Simulation summary

Q: What does r²SCAN give for monoclinic AlSc₄SiNO₈ (#14)?
A: The static dielectric constant is 17.6.

Task: estimate the r²SCAN result for tetragonal cesium lithium mercury telluride (CsLiHgTe₂) (#119) (remark: doubtful).
Answer: static dielectric constant 13.4

Q: What does r²SCAN give for tetragonal SnMg₂SiN₄ (#82) (under biaxial strain of -4.5% in the (001) plane, other dimensions fixed)?
A: The static dielectric constant is 8.0.

Task: estimate the GGA-PBEsol result for ferruccite (NaBF₄) (#63) (under uniaxial strain of +1.2% in the [001] direction).
Answer: static dielectric constant 4.5

Q: What does GGA-PBEsol give for rhombohedral calcium bismuth hafnium oxide (CaBi₂HfO₆) (#146)?
A: The static dielectric constant is 36.3.

Task: estimate the GGA-PBEsol result for alpha-Li₃N (+1% (0001) biaxial strain) (remark: doubtful).
Answer: static dielectric constant 11.4
Experiment gives unstrained Li3N (P6/mmm) a static permittivity of 6 (along c, infrared reflectivity).

Task: estimate the GGA-PBEsol result for rhombohedral scandium oxide (Sc₂O₃) (#148).
Answer: static dielectric constant 18.8
Experimentally, Sc2O3 (bixbyite, Ia-3) has a static permittivity of 14.

Q: What does GGA-PBEsol give for rhombohedral Mg₂AsBiO₆ (#146)?
A: The static dielectric constant is 18.1.

Task: estimate the GGA-PBEsol result for orthorhombic magnesium cadmium zinc telluride (MgCd₂ZnTe₄) (#25) (remark: doubtful).
Answer: static dielectric constant 10.7

Q: What does GGA-PBEsol give for tetragonal Li₅PSe (#123)?
A: The static dielectric constant is 15.7.

Task: estimate the GGA-PBEsol result for tetragonal ordered Ge₀.₅Si₀.₅O₂ (#113) (under biaxial strain of +1.6% in the (100) plane, other dimensions fixed).
Answer: static dielectric constant 13.6

Q: What does GGA-PBEsol give for orthorhombic PtGeO (#29)?
A: The static dielectric constant is 23.9.

Task: estimate the r²SCAN result for monoclinic cadmium lead tin sulfide (CdPb₂SnS₄) (#12) (remark: doubtful).
Answer: static dielectric constant 209.2

Task: estimate the GGA-PBEsol result for wurtzite-derived BeSiN₂.
Answer: static dielectric constant 8.7

Q: What does r²SCAN give for trigonal ordered Hg₀.₂₅Zn₀.₇₅S (#156) (remark: doubtful)?
A: The static dielectric constant is 10.8.

Task: estimate the GGA-PBEsol result for tetragonal magnesium zinc oxide (MgZn₂O₃) (#119) (-1% (110) biaxial strain).
Answer: static dielectric constant 8.2

Task: estimate the r2SCAN+D3(BJ)-ATM result for rhombohedral BaTiO3 (R3m).
Answer: static dielectric constant 43.6
In experiments on BaTiO3 (R3m), the static permittivity is 500 (trigonal perovskite, 173 to 203 K, approximate, below 100 MHz).

Q: What does GGA-PBEsol give for CsNa2SbSe4 (I-42m)?
A: The static dielectric constant is 8.1.

Task: estimate the GGA-PBEsol result for orthorhombic TiCa₄SiO₈ (#65).
Answer: static dielectric constant 27.4

Task: estimate the GGA-PBEsol result for dolomite MgCaC₂O₆ (#148) (uniaxially strained by +1.6% along [112̄0], zero transverse strain).
Answer: static dielectric constant 8.1
When unstrained MgCaC2O6 (dolomite, R-3) is measured, the static permittivity is 8.

Q: What does GGA-PBEsol give for alpha-cristobalite SiO2 (P41212)?
A: The static dielectric constant is 4.0.
In experiments on it, the static permittivity is 3.81 (cristobalite, ceramic, microwave frequency).

Task: estimate the GGA-PBEsol result for rutile MgF₂ (under biaxial strain of +3% in the (110) plane, other dimensions fixed).
Answer: static dielectric constant 6.1
In the lab, unstrained MgF2 (P42/mnm) shows a static permittivity of 5 (bulk value).

Task: estimate the r2SCAN+D3(BJ)-ATM result for rhombohedral copper aluminum gallium oxide (Cu₂AlGaO₄) (#166).
Answer: static dielectric constant 9.4

Q: What does GGA-PBEsol give for Ba2CaTe3 (P-3m1)?
A: The static dielectric constant is 12.9.